Computed values

At the r2SCAN level, rhombohedral Al4N4OZn in R3m, rhombohedral (temperature: 300, grain: 20) shows a maximum directional lattice thermal conductivity at 300 K from the Boltzmann transport equation with r2SCAN of 74.68 W/m-K, a direction-averaged phonon thermal conductivity of the isotopically pure crystal at 300 K from the Boltzmann transport equation with r2SCAN of 59.70 W/m-K, a relative weight of four-phonon processes in the scattering of heat-conducting phonons at 300 K (r2SCAN Boltzmann transport) of 4.0 %, a phonon mean free path at 50% cumulative lattice thermal conductivity at 300 K (BTE, r2SCAN) of 59.8 nm, a lattice thermal conductivity κ_a at 300 K from r2SCAN BTE calculations of 74.68 W/m-K and a κ_lat,b (300 K, BTE, r2SCAN) of 74.68 W/m-K.

At the r2SCAN level, Cu3In9Se14 in P1 (temperature: 300) shows a maximum directional lattice thermal conductivity at 300 K from the Boltzmann transport equation with r2SCAN of 0.79 W/m-K, a direction-averaged phonon thermal conductivity of the isotopically pure crystal at 300 K from the Boltzmann transport equation with r2SCAN of 0.76 W/m-K, a relative weight of four-phonon processes in the scattering of heat-conducting phonons at 300 K (r2SCAN Boltzmann transport) of 24.0 %, a phonon mean free path at 50% cumulative lattice thermal conductivity at 300 K (BTE, r2SCAN) of 72.2 nm, a lattice thermal conductivity κ_a at 300 K from r2SCAN BTE calculations of 0.76 W/m-K and a κ_lat,b (300 K, BTE, r2SCAN) of 0.77 W/m-K.

At the r²SCAN+rVV10 level, monoclinic ordered CdAs0.5P0.5 in P2_1/c, monoclinic (temperature: 300) shows a maximum directional lattice thermal conductivity at 300 K from the Boltzmann transport equation with r2SCAN of 1.55 W/m-K, a direction-averaged phonon thermal conductivity of the isotopically pure crystal at 300 K from the Boltzmann transport equation with r2SCAN of 1.32 W/m-K, a relative weight of four-phonon processes in the scattering of heat-conducting phonons at 300 K (r2SCAN Boltzmann transport) of 17.9 %, a phonon mean free path at 50% cumulative lattice thermal conductivity at 300 K (BTE, r2SCAN) of 32.9 nm, a lattice thermal conductivity κ_a at 300 K from r2SCAN BTE calculations of 1.09 W/m-K and a κ_lat,b (300 K, BTE, r2SCAN) of 1.30 W/m-K.

At the r²SCAN+rVV10 level, orthorhombic BiCuSe2 in Pnma, orthorhombic (temperature: 300) shows a maximum directional lattice thermal conductivity at 300 K from the Boltzmann transport equation with r2SCAN of 2.25 W/m-K, a direction-averaged phonon thermal conductivity of the isotopically pure crystal at 300 K from the Boltzmann transport equation with r2SCAN of 1.54 W/m-K, a relative weight of four-phonon processes in the scattering of heat-conducting phonons at 300 K (r2SCAN Boltzmann transport) of 16.8 %, a phonon mean free path at 50% cumulative lattice thermal conductivity at 300 K (BTE, r2SCAN) of 48.7 nm, a lattice thermal conductivity κ_a at 300 K from r2SCAN BTE calculations of 1.55 W/m-K and a κ_lat,b (300 K, BTE, r2SCAN) of 2.25 W/m-K.

At the r²SCAN+rVV10 level, tetragonal Al2MgTe4 in I-42m, tetragonal shows a maximum directional lattice thermal conductivity at 300 K from the Boltzmann transport equation with r2SCAN of 9.48 W/m-K.

According to r2SCAN, calcite-type AlBO3 in R-3c (temperature: 300) has a maximum directional lattice thermal conductivity at 300 K from the Boltzmann transport equation with r2SCAN of 45.16 W/m-K, a direction-averaged phonon thermal conductivity of the isotopically pure crystal at 300 K from the Boltzmann transport equation with r2SCAN of 44.92 W/m-K, a relative weight of four-phonon processes in the scattering of heat-conducting phonons at 300 K (r2SCAN Boltzmann transport) of 3.3 %, a phonon mean free path at 50% cumulative lattice thermal conductivity at 300 K (BTE, r2SCAN) of 36.5 nm, a lattice thermal conductivity κ_a at 300 K from r2SCAN BTE calculations of 45.16 W/m-K and a κ_lat,b (300 K, BTE, r2SCAN) of 45.16 W/m-K.

According to r2SCAN, SrCaO2 in P4/mmm has a maximum directional lattice thermal conductivity at 300 K from the Boltzmann transport equation with r2SCAN of 7.06 W/m-K.

At the r²SCAN+rVV10 level, orthorhombic NbS4Tc in Pmma, orthorhombic (temperature: 300) shows a maximum directional lattice thermal conductivity at 300 K from the Boltzmann transport equation with r2SCAN of 75.08 W/m-K, a direction-averaged phonon thermal conductivity of the isotopically pure crystal at 300 K from the Boltzmann transport equation with r2SCAN of 49.42 W/m-K, a relative weight of four-phonon processes in the scattering of heat-conducting phonons at 300 K (r2SCAN Boltzmann transport) of 2.4 %, a phonon mean free path at 50% cumulative lattice thermal conductivity at 300 K (BTE, r2SCAN) of 127.9 nm, a lattice thermal conductivity κ_a at 300 K from r2SCAN BTE calculations of 3.35 W/m-K and a κ_lat,b (300 K, BTE, r2SCAN) of 75.08 W/m-K.

At the r²SCAN+rVV10 level, orthorhombic InPS2Zn2 in Cmc2_1, orthorhombic (temperature: 300) shows a maximum directional lattice thermal conductivity at 300 K from the Boltzmann transport equation with r2SCAN of 23.91 W/m-K, a direction-averaged phonon thermal conductivity of the isotopically pure crystal at 300 K from the Boltzmann transport equation with r2SCAN of 23.91 W/m-K, a relative weight of four-phonon processes in the scattering of heat-conducting phonons at 300 K (r2SCAN Boltzmann transport) of 21.0 %, a phonon mean free path at 50% cumulative lattice thermal conductivity at 300 K (BTE, r2SCAN) of 399.1 nm, a lattice thermal conductivity κ_a at 300 K from r2SCAN BTE calculations of 23.68 W/m-K and a κ_lat,b (300 K, BTE, r2SCAN) of 22.38 W/m-K.

According to r2SCAN, hexagonal ordered Ga0.75Al0.25N in P6_3mc, hexagonal (temperature: 300) has a maximum directional lattice thermal conductivity at 300 K from the Boltzmann transport equation with r2SCAN of 142.89 W/m-K, a direction-averaged phonon thermal conductivity of the isotopically pure crystal at 300 K from the Boltzmann transport equation with r2SCAN of 148.36 W/m-K, a relative weight of four-phonon processes in the scattering of heat-conducting phonons at 300 K (r2SCAN Boltzmann transport) of 2.8 %, a phonon mean free path at 50% cumulative lattice thermal conductivity at 300 K (BTE, r2SCAN) of 655.4 nm, a lattice thermal conductivity κ_a at 300 K from r2SCAN BTE calculations of 135.65 W/m-K and a κ_lat,b (300 K, BTE, r2SCAN) of 135.65 W/m-K.

According to r²SCAN+rVV10, rhombohedral BeBiCs4Sb in R3m, rhombohedral (temperature: 300) has a maximum directional lattice thermal conductivity at 300 K from the Boltzmann transport equation with r2SCAN of 0.47 W/m-K, a direction-averaged phonon thermal conductivity of the isotopically pure crystal at 300 K from the Boltzmann transport equation with r2SCAN of 0.47 W/m-K, a relative weight of four-phonon processes in the scattering of heat-conducting phonons at 300 K (r2SCAN Boltzmann transport) of 16.3 %, a phonon mean free path at 50% cumulative lattice thermal conductivity at 300 K (BTE, r2SCAN) of 14.1 nm, a lattice thermal conductivity κ_a at 300 K from r2SCAN BTE calculations of 0.47 W/m-K and a κ_lat,b (300 K, BTE, r2SCAN) of 0.47 W/m-K.

At the r²SCAN+rVV10 level, hexagonal MgS in P6_3/mmc, hexagonal shows a maximum directional lattice thermal conductivity at 300 K from the Boltzmann transport equation with r2SCAN of 28.54 W/m-K.

According to r2SCAN, orthorhombic ordered Ga0.2Al0.8As in Cmc2_1, orthorhombic (temperature: 300) has a maximum directional lattice thermal conductivity at 300 K from the Boltzmann transport equation with r2SCAN of 41.81 W/m-K, a direction-averaged phonon thermal conductivity of the isotopically pure crystal at 300 K from the Boltzmann transport equation with r2SCAN of 37.96 W/m-K, a relative weight of four-phonon processes in the scattering of heat-conducting phonons at 300 K (r2SCAN Boltzmann transport) of 10.5 %, a phonon mean free path at 50% cumulative lattice thermal conductivity at 300 K (BTE, r2SCAN) of 365.6 nm, a lattice thermal conductivity κ_a at 300 K from r2SCAN BTE calculations of 31.72 W/m-K and a κ_lat,b (300 K, BTE, r2SCAN) of 39.36 W/m-K.

At the r²SCAN+rVV10 level, BaGeAs2 in I-42d (temperature: 300) shows a maximum directional lattice thermal conductivity at 300 K from the Boltzmann transport equation with r2SCAN of 0.93 W/m-K, a direction-averaged phonon thermal conductivity of the isotopically pure crystal at 300 K from the Boltzmann transport equation with r2SCAN of 0.81 W/m-K, a relative weight of four-phonon processes in the scattering of heat-conducting phonons at 300 K (r2SCAN Boltzmann transport) of 14.7 %, a phonon mean free path at 50% cumulative lattice thermal conductivity at 300 K (BTE, r2SCAN) of 6.5 nm, a lattice thermal conductivity κ_a at 300 K from r2SCAN BTE calculations of 0.93 W/m-K and a κ_lat,b (300 K, BTE, r2SCAN) of 0.93 W/m-K.

According to r2SCAN, chalcopyrite BeN2Si in I-42d, tetragonal (temperature: 300, grain: 20) has a maximum directional lattice thermal conductivity at 300 K from the Boltzmann transport equation with r2SCAN of 204.95 W/m-K, a direction-averaged phonon thermal conductivity of the isotopically pure crystal at 300 K from the Boltzmann transport equation with r2SCAN of 187.47 W/m-K, a relative weight of four-phonon processes in the scattering of heat-conducting phonons at 300 K (r2SCAN Boltzmann transport) of 2.1 %, a phonon mean free path at 50% cumulative lattice thermal conductivity at 300 K (BTE, r2SCAN) of 179.9 nm, a lattice thermal conductivity κ_a at 300 K from r2SCAN BTE calculations of 166.61 W/m-K and a κ_lat,b (300 K, BTE, r2SCAN) of 166.61 W/m-K.

According to r²SCAN+rVV10, tetragonal Be7Cd2Te10Zn in P-4m2, tetragonal (temperature: 300) has a maximum directional lattice thermal conductivity at 300 K from the Boltzmann transport equation with r2SCAN of 10.58 W/m-K, a direction-averaged phonon thermal conductivity of the isotopically pure crystal at 300 K from the Boltzmann transport equation with r2SCAN of 9.06 W/m-K, a relative weight of four-phonon processes in the scattering of heat-conducting phonons at 300 K (r2SCAN Boltzmann transport) of 12.6 %, a phonon mean free path at 50% cumulative lattice thermal conductivity at 300 K (BTE, r2SCAN) of 43.6 nm, a lattice thermal conductivity κ_a at 300 K from r2SCAN BTE calculations of 10.58 W/m-K and a κ_lat,b (300 K, BTE, r2SCAN) of 10.58 W/m-K.

According to r2SCAN, Ac2Hf2O5S2 in I4/mmm (temperature: 300) has a maximum directional lattice thermal conductivity at 300 K from the Boltzmann transport equation with r2SCAN of 12.24 W/m-K, a direction-averaged phonon thermal conductivity of the isotopically pure crystal at 300 K from the Boltzmann transport equation with r2SCAN of 10.08 W/m-K, a relative weight of four-phonon processes in the scattering of heat-conducting phonons at 300 K (r2SCAN Boltzmann transport) of 5.5 %, a phonon mean free path at 50% cumulative lattice thermal conductivity at 300 K (BTE, r2SCAN) of 78.5 nm, a lattice thermal conductivity κ_a at 300 K from r2SCAN BTE calculations of 12.24 W/m-K and a κ_lat,b (300 K, BTE, r2SCAN) of 12.24 W/m-K.

At the r²SCAN+rVV10 level, tetragonal AgCu2TaTe4 in P-42m, tetragonal (temperature: 300) shows a maximum directional lattice thermal conductivity at 300 K from the Boltzmann transport equation with r2SCAN of 4.23 W/m-K, a direction-averaged phonon thermal conductivity of the isotopically pure crystal at 300 K from the Boltzmann transport equation with r2SCAN of 3.76 W/m-K, a relative weight of four-phonon processes in the scattering of heat-conducting phonons at 300 K (r2SCAN Boltzmann transport) of 10.0 %, a phonon mean free path at 50% cumulative lattice thermal conductivity at 300 K (BTE, r2SCAN) of 94.4 nm, a lattice thermal conductivity κ_a at 300 K from r2SCAN BTE calculations of 4.23 W/m-K and a κ_lat,b (300 K, BTE, r2SCAN) of 4.23 W/m-K.

At the r²SCAN+rVV10 level, orthorhombic AsGeIr in Pmn2_1, orthorhombic (temperature: 300) shows a maximum directional lattice thermal conductivity at 300 K from the Boltzmann transport equation with r2SCAN of 24.05 W/m-K, a direction-averaged phonon thermal conductivity of the isotopically pure crystal at 300 K from the Boltzmann transport equation with r2SCAN of 22.46 W/m-K, a relative weight of four-phonon processes in the scattering of heat-conducting phonons at 300 K (r2SCAN Boltzmann transport) of 2.9 %, a phonon mean free path at 50% cumulative lattice thermal conductivity at 300 K (BTE, r2SCAN) of 82.8 nm, a lattice thermal conductivity κ_a at 300 K from r2SCAN BTE calculations of 20.98 W/m-K and a κ_lat,b (300 K, BTE, r2SCAN) of 20.56 W/m-K.

According to r²SCAN+D4, 2H-WS2 in P63/mmc (temperature: 300) has a maximum directional lattice thermal conductivity at 300 K from the Boltzmann transport equation with r2SCAN of 200.84 W/m-K, a direction-averaged phonon thermal conductivity of the isotopically pure crystal at 300 K from the Boltzmann transport equation with r2SCAN of 182.90 W/m-K, a relative weight of four-phonon processes in the scattering of heat-conducting phonons at 300 K (r2SCAN Boltzmann transport) of 4.4 %, a phonon mean free path at 50% cumulative lattice thermal conductivity at 300 K (BTE, r2SCAN) of 367.2 nm, a lattice thermal conductivity κ_a at 300 K from r2SCAN BTE calculations of 200.84 W/m-K and a κ_lat,b (300 K, BTE, r2SCAN) of 200.84 W/m-K. Experiment gives it a thermal conductivity of 124 W/(m K) (in the basal plane, 295 K).

At the r²SCAN+rVV10 level, orthorhombic Al2CdN4Si in Pnma, orthorhombic shows a maximum directional lattice thermal conductivity at 300 K from the Boltzmann transport equation with r2SCAN of 41.68 W/m-K.

At the r²SCAN+rVV10 level, hexagonal BiCs2K in P6_3/mmc, hexagonal (temperature: 300) shows a maximum directional lattice thermal conductivity at 300 K from the Boltzmann transport equation with r2SCAN of 0.51 W/m-K, a direction-averaged phonon thermal conductivity of the isotopically pure crystal at 300 K from the Boltzmann transport equation with r2SCAN of 0.49 W/m-K, a relative weight of four-phonon processes in the scattering of heat-conducting phonons at 300 K (r2SCAN Boltzmann transport) of 17.4 %, a phonon mean free path at 50% cumulative lattice thermal conductivity at 300 K (BTE, r2SCAN) of 10.2 nm, a lattice thermal conductivity κ_a at 300 K from r2SCAN BTE calculations of 0.48 W/m-K and a κ_lat,b (300 K, BTE, r2SCAN) of 0.48 W/m-K.

At the r2SCAN level, monoclinic BaIn4Se7 in Pc, monoclinic (temperature: 300) shows a maximum directional lattice thermal conductivity at 300 K from the Boltzmann transport equation with r2SCAN of 0.40 W/m-K, a direction-averaged phonon thermal conductivity of the isotopically pure crystal at 300 K from the Boltzmann transport equation with r2SCAN of 0.35 W/m-K, a relative weight of four-phonon processes in the scattering of heat-conducting phonons at 300 K (r2SCAN Boltzmann transport) of 16.4 %, a phonon mean free path at 50% cumulative lattice thermal conductivity at 300 K (BTE, r2SCAN) of 10.6 nm, a lattice thermal conductivity κ_a at 300 K from r2SCAN BTE calculations of 0.40 W/m-K and a κ_lat,b (300 K, BTE, r2SCAN) of 0.32 W/m-K.

According to r2SCAN, wurtz-kesterite Cu2S4SiZn has a maximum directional lattice thermal conductivity at 300 K from the Boltzmann transport equation with r2SCAN of 6.72 W/m-K.

According to r2SCAN, tetragonal AlAsO4 in I4_1md, tetragonal (temperature: 300) has a maximum directional lattice thermal conductivity at 300 K from the Boltzmann transport equation with r2SCAN of 30.52 W/m-K, a direction-averaged phonon thermal conductivity of the isotopically pure crystal at 300 K from the Boltzmann transport equation with r2SCAN of 26.88 W/m-K, a relative weight of four-phonon processes in the scattering of heat-conducting phonons at 300 K (r2SCAN Boltzmann transport) of 2.5 %, a phonon mean free path at 50% cumulative lattice thermal conductivity at 300 K (BTE, r2SCAN) of 75.3 nm, a lattice thermal conductivity κ_a at 300 K from r2SCAN BTE calculations of 25.02 W/m-K and a κ_lat,b (300 K, BTE, r2SCAN) of 25.02 W/m-K.

According to r²SCAN+rVV10, CsHgGaS3 in C2/c (temperature: 300) has a maximum directional lattice thermal conductivity at 300 K from the Boltzmann transport equation with r2SCAN of 1.06 W/m-K, a direction-averaged phonon thermal conductivity of the isotopically pure crystal at 300 K from the Boltzmann transport equation with r2SCAN of 0.83 W/m-K, a relative weight of four-phonon processes in the scattering of heat-conducting phonons at 300 K (r2SCAN Boltzmann transport) of 19.3 %, a phonon mean free path at 50% cumulative lattice thermal conductivity at 300 K (BTE, r2SCAN) of 6.7 nm, a lattice thermal conductivity κ_a at 300 K from r2SCAN BTE calculations of 1.06 W/m-K and a κ_lat,b (300 K, BTE, r2SCAN) of 1.05 W/m-K.

At the r2SCAN level, TaNb3O6 in R-3 (temperature: 300, grain: 50) shows a maximum directional lattice thermal conductivity at 300 K from the Boltzmann transport equation with r2SCAN of 15.16 W/m-K, a direction-averaged phonon thermal conductivity of the isotopically pure crystal at 300 K from the Boltzmann transport equation with r2SCAN of 14.86 W/m-K, a relative weight of four-phonon processes in the scattering of heat-conducting phonons at 300 K (r2SCAN Boltzmann transport) of 1.5 %, a phonon mean free path at 50% cumulative lattice thermal conductivity at 300 K (BTE, r2SCAN) of 147.7 nm, a lattice thermal conductivity κ_a at 300 K from r2SCAN BTE calculations of 14.69 W/m-K and a κ_lat,b (300 K, BTE, r2SCAN) of 14.69 W/m-K.

At the r2SCAN level, tetragonal BeN4Si2Zn in I-4, tetragonal (temperature: 300, grain: 20) shows a maximum directional lattice thermal conductivity at 300 K from the Boltzmann transport equation with r2SCAN of 59.97 W/m-K, a direction-averaged phonon thermal conductivity of the isotopically pure crystal at 300 K from the Boltzmann transport equation with r2SCAN of 58.46 W/m-K, a relative weight of four-phonon processes in the scattering of heat-conducting phonons at 300 K (r2SCAN Boltzmann transport) of 2.0 %, a phonon mean free path at 50% cumulative lattice thermal conductivity at 300 K (BTE, r2SCAN) of 223.8 nm, a lattice thermal conductivity κ_a at 300 K from r2SCAN BTE calculations of 49.81 W/m-K and a κ_lat,b (300 K, BTE, r2SCAN) of 49.81 W/m-K.

At the r²SCAN+rVV10 level, tetragonal ISbZn2 in I-42d, tetragonal (temperature: 300) shows a maximum directional lattice thermal conductivity at 300 K from the Boltzmann transport equation with r2SCAN of 0.85 W/m-K, a direction-averaged phonon thermal conductivity of the isotopically pure crystal at 300 K from the Boltzmann transport equation with r2SCAN of 0.85 W/m-K, a relative weight of four-phonon processes in the scattering of heat-conducting phonons at 300 K (r2SCAN Boltzmann transport) of 24.3 %, a phonon mean free path at 50% cumulative lattice thermal conductivity at 300 K (BTE, r2SCAN) of 16.5 nm, a lattice thermal conductivity κ_a at 300 K from r2SCAN BTE calculations of 0.85 W/m-K and a κ_lat,b (300 K, BTE, r2SCAN) of 0.85 W/m-K.

At the r2SCAN level, Ca2Pt3O8 in R-3m (temperature: 300) shows a maximum directional lattice thermal conductivity at 300 K from the Boltzmann transport equation with r2SCAN of 32.41 W/m-K, a direction-averaged phonon thermal conductivity of the isotopically pure crystal at 300 K from the Boltzmann transport equation with r2SCAN of 27.25 W/m-K, a relative weight of four-phonon processes in the scattering of heat-conducting phonons at 300 K (r2SCAN Boltzmann transport) of 2.9 %, a phonon mean free path at 50% cumulative lattice thermal conductivity at 300 K (BTE, r2SCAN) of 116.4 nm, a lattice thermal conductivity κ_a at 300 K from r2SCAN BTE calculations of 32.41 W/m-K and a κ_lat,b (300 K, BTE, r2SCAN) of 32.41 W/m-K.

At the r²SCAN+rVV10 level, Cu2CdGeTe3S in Cm shows a maximum directional lattice thermal conductivity at 300 K from the Boltzmann transport equation with r2SCAN of 4.30 W/m-K.

At the r²SCAN+rVV10 level, Cd2In4Sn2AsP7 in Cm (temperature: 300) shows a maximum directional lattice thermal conductivity at 300 K from the Boltzmann transport equation with r2SCAN of 21.88 W/m-K, a direction-averaged phonon thermal conductivity of the isotopically pure crystal at 300 K from the Boltzmann transport equation with r2SCAN of 21.34 W/m-K, a relative weight of four-phonon processes in the scattering of heat-conducting phonons at 300 K (r2SCAN Boltzmann transport) of 21.9 %, a phonon mean free path at 50% cumulative lattice thermal conductivity at 300 K (BTE, r2SCAN) of 354.8 nm, a lattice thermal conductivity κ_a at 300 K from r2SCAN BTE calculations of 21.18 W/m-K and a κ_lat,b (300 K, BTE, r2SCAN) of 20.30 W/m-K.